First-principles data

| Crystal | Space group | Case | observed | Method | Volume [Å³ per atom] |
|---|---|---|---|---|---|
| intermetallic Ga₃In₂Bi₅ | No. 119 | under biaxial strain of +0.8% in the (100) plane | - | DFT-r2SCAN | 34.9 |
| cubic perovskite RbMgCl₃ | - | under biaxial strain of -1% in the (110) plane | unstrained RbMgCl3 (P63/mmc): volume 25.54 Å³/atom (diffraction) | DFT-HSE06 | 25.0 |